We ran PBEsol on tetragonal MnAg3 (space group P4/nmm, No. 129) and found that its average volume per atom is 15.8 A^3/atom.
When monoclinic Li2SnTe3 (space group Cm, No. 8) (ordered, space group Cm) is calculated with HSE06, the average volume per atom is 32.4 A^3/atom.
We ran EAM (force field) on trigonal TaMoFe4 (space group P-3m1, No. 164) (+1.2% isotropic strain within the (0001) plane) and found that its average volume per atom is 13.3 A^3/atom.
We ran rev-vdW-DF2 on monoclinic PtNb2S6 (space group C2/m, No. 12) (pressurized to 1.5 GPa) and found that its average volume per atom is 18.5 A^3/atom.
When orthorhombic TaSn2 (space group Fddd, No. 70) is calculated with r²SCAN+D3(BJ)-ATM, the average volume per atom is 22.1 A^3/atom. In the lab, TaSn2 (Fddd) shows a volume of 22.04 Å³/atom (diffraction).
When orthorhombic PdCu5Sn2 (space group Pmm2, No. 25) is calculated with PBEsol, the average volume per atom is 14.2 A^3/atom.
When Cd5MgSe4Te2 (space group P3m1) (+1.6% uniaxial strain along [11-20]) is calculated with PET-OMAD-S (machine-learned potential), the average volume per atom is 29.9 A^3/atom.
When hexagonal CrMoRu6 (space group P-6m2, No. 187) is calculated with r2SCAN, the average volume per atom is 13.5 A^3/atom.